DFT results

We ran OFR2 on Tl2S in R3 and found that its atomic volume is 28.9 Å³ per atom. Experimentally, Tl2S (R3) has a volume of 28.71 Å³/atom (diffraction). We ran G₀W₀@r2SCAN on chalcopyrite AgFeSe2 in I-42d (on the r2SCAN structure) and found that its calculated direct gap E<sub>g</sub>^dir is 1.57 eV. When ilmenite BiNaO<sub>3</sub> is calculated with r2SCAN meta-GGA, the atomic volume is 14.3 Å³ per atom. When BiNaO3 (R-3) is measured, the volume is 14.30 Å³/atom (diffraction). When AlB2-type B<sub>2</sub>Nb is calculated with rev-vdW-DF2, the atomic volume is 9.2 Å³ per atom. We ran LAK on rock-salt PbTe in Fm-3m and found that its atomic volume is 37.8 Å³ per atom. As measured, it has a volume of 33.73 Å³/atom (diffraction). We ran MS2 on hcp Co in P63/mmc and found that its site-resolved spin magnetic moment of Co is 0.79 Bohr magnetons. When it is measured, the ordered moment is 1.71 μB (powder, for Co). We ran GGA-PBE on CO<sub>3</sub>Rb<sub>2</sub> in P2<sub>1</sub>/c, no. 14 and found that its E<sub>form</sub> is -1.74 eV/atom. In experiments on it, the formation enthalpy is -269 kcal/mol (single crystal, 298 K). We ran r2SCAN meta-GGA on delafossite CrCuO<sub>2</sub> and found that its polycrystalline shear modulus G is 59.8 GPa, its isotropic Poisson's ratio is 0.346, its elastic stiffness c11 is 238 GPa, its elastic stiffness c12 is 84.1 GPa, its elastic stiffness c33 is 499 GPa and its elastic stiffness c44 is 31.8 GPa. Experiment gives it a C11 of 242 GPa (experimental value quoted from Aktas et al.) and a C33 of 470 GPa (experimental value quoted from Aktas et al.).